Formula & Symmetry & Case & measured & Method & Remark & Result \\
\hline
Zn2SeO & P-4m2 & - & - & MACE-MPA-0 (machine-learned potential) & - & softest optical mode frequency at q = 0 (negative if unstable) 50.36 1/cm \\
C8H2I4O4 & C2/m & at a pressure of 4.5 GPa & - & HSE06+D3 & - & calculated band gap E_g 2.7 eV \\
Ga3N2As & R32 & - & - & DFT-HSE06 & - & calculated minimum direct band gap 2.729 eV \\
BaLa2Fe & R-3m & - & - & vdW-DF-cx & - & formation energy per atom 0.2 eV per atom \\
TiMn2Pt & P4/mmm & AFM ↑↑↓↓ & - & DFT (LDA) & - & magnetic moment 0.0 μB per atom \\
La3Ag3Sb4 & I-43d & - & - & DFT-r2SCAN & - & formation energy per atom -0.9 eV per atom \\
double perovskite LiLa2RuO6 & - & (001)-plane biaxial strain: +2.4% & unstrained LiLa2RuO6 (P21/c): volume = 12.20 Å³/atom (diffraction) & DFT-PBEsol & - & atomic volume 12 Å³/atom \\
Co2NiPd & P4/nmm & constrained to the Co2PtPd lattice & - & HISS & - & near-Fermi-level density of states (DOS, window half-width ≈ 0.2 eV) 0.279 states/eV per atom; spin polarization near the Fermi level -13.69 %; highest spin moment of any atom 2.411 μ_B \\
C4H5N3O5 & P-1 & (001)-plane biaxial strain: -1.2% & - & r2SCAN+D4 & doubtful & conduction-band effective mass 4.68 m_e \\
C3H5AuClN & P21/m & - & - & PET-OMAD-S+D3(BJ) (machine-learned potential) & - & atomic volume 11 Å³/atom \\
Hf2RhHg3 & P4mm & - & - & DFT-r2SCAN & - & R(589 nm) 51.16 %; k (589 nm) 2.922; optical constant n at 193 nm 1.084 \\
La4BiAs2Te & P-1 & - & - & DFT-r2SCAN & - & formation energy per atom -1.7 eV per atom \\